Melting point: calculated and measured

NiAs-type PtSn (P63/mmc): calculated: PBEsol 1405 K; PET-MAD, by thermodynamic integration, by a universal potential 1486 K | experiment: 1549 K (polycrystal, differential thermal analysis)
TlBiTe2 (R-3m): calculated: r2SCAN 901.4 K | experiment: 535 °C, or 808 K
cubic SrF2 (Fm-3m): calculated: PET-MAD, by thermodynamic integration, by a universal potential 1713 K | experiment: 1473 °C, or 1746 K; 1750 K (calorimetry); 1450 °C, or 1723 K (approximate); 1736 K
CrB-type HfAl (Cmcm): calculated: r2SCAN 1854 K | experiment: 2073 K (congruent melting point from the assessed Al-Hf phase diagram)
antifluorite K2Se (Fm-3m): calculated: r2SCAN 977.2 K | experiment: 800 °C, or 1073 K
ellisite (Tl3AsS3): calculated: r2SCAN 678.2 K; PBEsol 620 K | experiment: 295 °C, or 568 K (incongruent, decomposes on fusion, freezing-point curves); 598 K (DTA and sealed-tube runs)
delta-Pd2Al3: calculated: r2SCAN 1410 K | experiment: 940 °C, or 1213 K (incongruent)
bcc Nb: calculated: PBEsol 2639 K | experiment: 2468 °C, or 2741 K (cubic)
HfRh3 (Pm-3m): calculated: PBEsol 2294 K; r2SCAN 2216 K | experiment: 2278 K (quoted from Okamoto's review of the experimental Hf-Rh phase diagram)
B20 PtAl: calculated: r2SCAN 1666 K | experiment: 1554 °C, or 1827 K
CaZn5 (P6/mmm): calculated: PBEsol 974.1 K | experiment: 968 K; 680 °C, or 953 K (hexagonal)
tetragonal TlInTe2 (I4/mcm): calculated: r2SCAN 898.5 K | experiment: 1045 K
matlockite-type CaFCl: calculated: r2SCAN 929.7 K | experiment: 755 °C, or 1028 K (incongruent)
MoSi2-type Hf2Cu (I4/mmm): calculated: PBEsol 1513 K | experiment: 1583 K
rutile-type CaBr2 (P42/mnm): calculated: r2SCAN 909.9 K | experiment: 1015 K (CRC Handbook value)
Mg5Hg3 (P63/mcm): calculated: PET-MAD corrected by r²SCAN, by thermodynamic integration 788 K | experiment: 562 °C, or 835 K